Computed values

1. K2Zr(IO3)6 [R-3]: r²SCAN root-mean-square displacement of K along one axis at 0 K 0.066 Å, root-mean-square displacement of Zr along one axis at 0 K 0.037 Å, root-mean-square displacement of I along one axis at 0 K 0.037 Å, root-mean-square displacement of O along one axis at 0 K 0.067 Å
2. CuAu-ordered copper aluminum selenide [P-4m2], conduction electrons: r2SCAN + SOC maximum PF/τ at 300 K with a Seebeck coefficient of at least 100 μV/K in magnitude 1.9 ×10¹⁰ W/(m K² s), maximum PF/τ at 600 K with a Seebeck coefficient of at least 100 μV/K in magnitude 5.4 ×10¹⁰ W/(m K² s)
3. monoclinic indium(II) selenide: r²SCAN one-dimensional √⟨u²⟩ for Se at 0 K 4.5 pm, one-dimensional √⟨u²⟩ for Se at 300 K 11.7 pm, one-dimensional √⟨u²⟩ for In at 0 K 4.4 pm, one-dimensional √⟨u²⟩ for In at 300 K 12.6 pm
4. defect chalcopyrite zinc selenogallate: r²SCAN (remark: without LO-TO splitting) top zone-centre optical mode 254 cm-1 [expt.: highest zone-centre phonon = 259 cm⁻¹ (room-temperature Raman)]
5. Ba₃Nb₂O₇ [I4/mmm]: r²SCAN ω_p 3.3 eV, rms Fermi velocity 0.53 ×10⁶ m/s, D(E_F) including both spins 0.22 per eV per atom, electron–phonon coupling constant λ 0.20, transport e-ph coupling strength (λ_tr) 0.25, phonon energy at which the cumulative transport electron-phonon coupling reaches half its total 42 meV
6. Ni2In-type calcium dihydride, conduction electrons: r2SCAN + SOC (remark: The undoped crystal's own electrons and holes change the coefficient by 10 μV/K or more up to 10¹⁸ per cm³ at 900 K, and the second set's often at heavier doping and lower temperature too. Those values hang on the gap, and on giving electrons and holes the same relaxation time. r2SCAN usually makes a gap too narrow. HSE06 gives these bands a gap of 1.50 eV) Seebeck coefficient at 900 K and a carrier concentration of 1e+18 cm⁻³ -658 μV K⁻¹, Seebeck coefficient at 900 K and a carrier concentration of 1e+19 cm⁻³ -477 μV K⁻¹, Seebeck coefficient at 900 K and a carrier concentration of 1e+20 cm⁻³ -283 μV K⁻¹, Seebeck coefficient at 900 K and a carrier concentration of 1e+21 cm⁻³ -114 μV K⁻¹
7. 2H-SnS2 [P-3m1], holes: HSE06 + SOC Seebeck coefficient at 600 K and a carrier concentration of 1e+18 cm⁻³ 811 μV K⁻¹, Seebeck coefficient at 600 K and a carrier concentration of 1e+19 cm⁻³ 613 μV K⁻¹, Seebeck coefficient at 600 K and a carrier concentration of 1e+20 cm⁻³ 415 μV K⁻¹, Seebeck coefficient at 600 K and a carrier concentration of 1e+21 cm⁻³ 225 μV K⁻¹
8. gallium orthovanadate [Cmcm], at 600 K: r²SCAN median mean free path Λ of thermal energy carriers 21 nm, median group speed of heat-conducting phonon modes 3.5 km/s, median phonon lifetime (heat-carrying modes) 5.4 ps
9. Ba₃Hf₂O₇ [I4/mmm]: r²SCAN barium phonon band centre 103 cm-1, hafnium phonon band centre 166 cm-1, oxygen phonon band centre 362 cm-1
10. strontium pyrotantalate [Cmcm], holes in the valence band: HSE06 + SOC Seebeck coefficient at 300 K and a carrier concentration of 1e+18 cm⁻³ 661 μV K⁻¹, Seebeck coefficient at 300 K and a carrier concentration of 1e+19 cm⁻³ 463 μV K⁻¹, Seebeck coefficient at 300 K and a carrier concentration of 1e+20 cm⁻³ 269 μV K⁻¹, Seebeck coefficient at 300 K and a carrier concentration of 1e+21 cm⁻³ 106 μV K⁻¹
11. Al2GeO5 [Cmcm]: r²SCAN specific heat c_v at 298 K 0.642 J/g·K
12. LuGaO₃ [P6₃cm]: r²SCAN (remark: signs depend on the cell's orientation) bare electronic contribution to r33 -0.22 pm/V, bare electronic contribution to r51 0.12 pm/V, bare electronic contribution to r13 0.12 pm/V
13. Ba₃V₂Se₃S₄ [P6₃]: r2SCAN+rVV10 and PBEsol+U maximum longitudinal piezoelectric stress coefficient 0.33 C/m2, max. longitudinal piezo coefficient d 11.7 pC/N, maximum piezoelectric strain constant in shear 16.2 pC/N, hydrostatic piezoelectric strain coefficient (magnitude) 3.9 pC/N, largest longitudinal piezoelectric voltage constant 69.2 mV m/N, maximum piezoelectric coupling k² for the thickness mode 1.1 %
14. ZnGa₂Te₂S₂ [P1]: r2SCAN+rVV10 and r2SCAN (remark: signs depend on the cell's orientation) piezoelectric coefficient d31 0.0 pC/N, piezoelectric coefficient d32 -0.2 pC/N, piezoelectric coefficient d33 0.2 pC/N, piezoelectric coefficient d34 1.0 pC/N, piezoelectric coefficient d35 1.9 pC/N, piezoelectric coefficient d36 -2.8 pC/N
15. Sr3Lu2O6 [I4/mmm], electrons: r2SCAN + SOC Seebeck coefficient at 900 K and a carrier concentration of 1e+18 cm⁻³ -599 μV K⁻¹, Seebeck coefficient at 900 K and a carrier concentration of 1e+19 cm⁻³ -403 μV K⁻¹, Seebeck coefficient at 900 K and a carrier concentration of 1e+20 cm⁻³ -227 μV K⁻¹, Seebeck coefficient at 900 K and a carrier concentration of 1e+21 cm⁻³ -89 μV K⁻¹
16. BaBi6O4(PO4)4 [P-1]: r²SCAN distance to the convex hull 0.0 meV/atom, crystal binding energy relative to isolated atoms 4.87 eV/atom, mass per unit volume 7.00 g/cm³, ΔH_f (incl. SOC) -1.994 eV/atom
17. Na2Fe(SO4)2·2H2O [P21/c]: r2SCAN+U and HSE06 high-frequency relative permittivity 2.42, lattice contribution to the static dielectric constant 4.76, refractive index 1.56, birefringence δ 0.022, optical reflectivity at photon energies below E_g 0.047, electronic polarizability 14.8 Å³ per formula unit
18. FeZrF₆ [P-1]: r2SCAN+U iron phonon band centre 218 cm-1, zirconium phonon band centre 241 cm-1, fluorine phonon band centre 269 cm-1
19. AgInTeS4 [Imma], electrons: HSE06 + SOC Seebeck coefficient at 900 K and a carrier concentration of 1e+18 cm⁻³ -552 μV K⁻¹, Seebeck coefficient at 900 K and a carrier concentration of 1e+19 cm⁻³ -367 μV K⁻¹, Seebeck coefficient at 900 K and a carrier concentration of 1e+20 cm⁻³ -184 μV K⁻¹, Seebeck coefficient at 900 K and a carrier concentration of 1e+21 cm⁻³ -55 μV K⁻¹
20. Na2PtC2 [P-3m1]: r²SCAN vibrational Helmholtz energy A_vib at 50 K 63 meV/atom, vibrational Helmholtz energy A_vib at 100 K 60 meV/atom, vibrational Helmholtz energy A_vib at 200 K 43 meV/atom, vibrational Helmholtz energy A_vib at 298 K 18 meV/atom, vibrational Helmholtz energy A_vib at 600 K -98 meV/atom, vibrational Helmholtz energy A_vib at 1000 K -306 meV/atom
21. Mg2NiF6 [P42/mnm]: r2SCAN+U vibrational Helmholtz energy A_vib at 50 K 58 meV/atom, vibrational Helmholtz energy A_vib at 100 K 57 meV/atom, vibrational Helmholtz energy A_vib at 200 K 49 meV/atom, vibrational Helmholtz energy A_vib at 298 K 33 meV/atom, vibrational Helmholtz energy A_vib at 600 K -56 meV/atom, vibrational Helmholtz energy A_vib at 1000 K -229 meV/atom
22. Mg₂Ga₂Se₅ [P-3m1], at 600 K: r2SCAN+rVV10 cubic-to-harmonic force ratio in percent at classical thermal displacements 28, percentage of the inverse lifetime of heat-carrying phonons due to four-phonon collisions 15, percentage contribution of tunneling to thermal conductivity 7
23. Pb₂(C₂O₄)Cl₂ [C2/m], conduction electrons: r2SCAN + SOC Seebeck coefficient at 300 K and a carrier concentration of 1e+18 cm⁻³ -688 μV K⁻¹, Seebeck coefficient at 300 K and a carrier concentration of 1e+19 cm⁻³ -490 μV K⁻¹, Seebeck coefficient at 300 K and a carrier concentration of 1e+20 cm⁻³ -295 μV K⁻¹, Seebeck coefficient at 300 K and a carrier concentration of 1e+21 cm⁻³ -118 μV K⁻¹
24. chromium tetraboride [Pnnm]: r²SCAN chromium phonon band centre 369 cm-1, boron phonon band centre 637 cm-1
25. ZnIn₂Se₂S₂ [P1]: r2SCAN + SOC intrinsic thermopower at 900 K -597 μV K⁻¹
26. black elemental phosphorus [Cmce], conduction electrons: HSE06 + SOC peak thermoelectric power factor per relaxation time at 300 K 12 ×10¹⁰ W/(m K² s), peak thermoelectric power factor per relaxation time at 600 K 39 ×10¹⁰ W/(m K² s), peak thermoelectric power factor per relaxation time at 900 K 72 ×10¹⁰ W/(m K² s)
27. MgIn₂GeO₆ [R3]: r²SCAN (remark: signs depend on the cell's orientation) second-harmonic generation coefficient d33 -1.93 pm/V, second-harmonic generation coefficient d11 0.91 pm/V, second-harmonic generation coefficient d22 0.53 pm/V, second-harmonic generation coefficient d31 0.14 pm/V
28. Al(SO₄)(OH) [C2/c]: r²SCAN (remark: without LO-TO splitting) top zone-centre optical mode 3739 cm-1
29. ScRhSb [F-43m]: r²SCAN ħω_ph at 50% of cumulative ρ(77 K) 16 meV
30. L12 MnPt₃, Pt 4f core electrons, reference: platinum, in space group 225: r²SCAN core-level binding energy referenced to the Fermi level 71.34 eV, core-level ΔE_b 0.27 eV, core-level shift excluding final-state screening -0.05 eV, final-state contribution to the core-level shift 0.33 eV
31. KCuGaF₆ [P2₁/c]: r²SCAN RMS atomic displacement (Ga, a axis, 298 K) 0.081 Å, root mean square displacement (RMSD) of Ga along the crystallographic b axis at 298 K 0.088 Å, u_rms of Ga along c at 298 K 0.092 Å, RMS atomic displacement (F, a axis, 298 K) 0.125 Å, root mean square displacement (RMSD) of F along the crystallographic b axis at 298 K 0.127 Å, u_rms of F along c at 298 K 0.121 Å
32. Sr₆YFe(BO₃)₆ [R-3], at 300 K: r2SCAN+U median mean free path Λ of thermal energy carriers 18 nm, median group speed of heat-conducting phonon modes 3.0 km/s, median phonon lifetime (heat-carrying modes) 5.0 ps